Benchmark for CsDy(C2O4)(SO4)·H2O (P21/c)

Volume. Calculations give 13.03 Å³/atom with r²SCAN+rVV10 and 13.39 Å³/atom with DFT (r2SCAN). Measurements give 13.48 Å³/atom (273 K, diffraction).